According to HSE06 hybrid DFT, Pb7S2Se3Te2 (R3m, no. 160) has a heat of formation of -0.4 eV/atom.
At the rSCAN level, Zr2BS MAX phase shows a DOS near EF (about ±0.2 eV) of 0.402 states/eV per atom.
At the RPA@r2SCAN level, Ti2AlC MAX phase (P63/mmc) shows a heat of formation of -0.7 eV/atom.
According to r2SCAN+rVV10, WNi2 (Immm, no. 71) has a heat of formation of 0.0 eV/atom.
According to GGA-PBEsol, MgY2ScN (P4/mmm, no. 123) has a heat of formation of -0.8 eV/atom.
At the SevenNet-0 (machine-learned potential) level, PtGaSi (P4/nmm, no. 129) (remark: doubtful: it relaxed to a cell whose proportions differ from the given one's by over 8%) shows a bulk elastic modulus of 132 GPa.
At the MACE-MPA-0 (machine-learned potential) level, LaYNi8Ge2 (Immm) shows a bulk elastic modulus of 142 GPa.
At the DFT-LDA level, In2GaSb3 (I-4m2) shows an atomic volume of 32 A^3/atom.
At the GGA-PBEsol level, Co9AlGa2 (Immm) shows a volumetric mass density of 8.749 g/cm3, an avg. NN distance rNN of 2.417 Å, a lattice parameter a of 3.962 Å, a b-axis lattice constant of 5.616 Å, a c-axis length of 11.89 Å and a mean interatomic distance between aluminum and its 8 nearest neighbouring atoms of 2.434 Å.
At the PET-OMAD-S (machine-learned potential) level, CaZnAl (P4/nmm) shows a bulk elastic modulus of 44 GPa.
At the HSE06 hybrid DFT level, La6MnZnN2 (I4/mmm, no. 139) (-2.4% biaxial strain in the (110) plane) shows a magnetization M of 0.2 μB per atom.
According to GGA-PBEsol, CaGa2Al2 (P4/nmm, no. 129) has an atomic volume of 20 A^3/atom. Experiment gives CaGa2Al2 (I4/mmm) a volume of 20.16 Å³/atom (diffraction).
At the GGA-PBEsol level, BaCrNiAs2 (I-4m2) (at 16 GPa) shows a magnetization M of 0.3 μB per atom.
According to PBEsol on HSE06 bands with spin–orbit coupling, chalcopyrite ZnGeN2 has an electron mobility averaged over all directions at 300 K of 1121 cm²/Vs, a μe,ab (300 K) of 1086 cm²/Vs, an electron mobility parallel to c at 300 K of 1190 cm²/Vs, a mean mobility of electrons parallel to the strained plane at T = 300 K of 1086 cm²/Vs, a μe at 300 K (⊥ strained plane) of 1190 cm²/Vs and a Tr(μh)/3 at T = 300 K of 96.16 cm²/Vs. Experiment gives ZnGeN2 (alloy, P63mc) an electron mobility of 17 cm²/(V s) (film, 295 K, Hall mobility, Hall effect). Experiment gives ZnGeN2 (phase not stated) an electron mobility of 17 cm²/(V s) (highest obtained, unintentionally n-type, defective film on sapphire) and an electron mobility of 17 cm²/(V s) (298 K, Hall mobility, highest among MOCVD films on sapphire, unintentional n-type 2e18-2e19 cm-3).
At the HSE06 hybrid DFT level, Mg2Zn4TeSSe4 (C2/m, no. 12) shows a heat of formation of -0.8 eV/atom.
According to rVV10, Bi2STeCl2 (P3m1) (+2% uniaxial strain along [0001], other dimensions held) has a calculated Eg (direct) of 0.930 eV.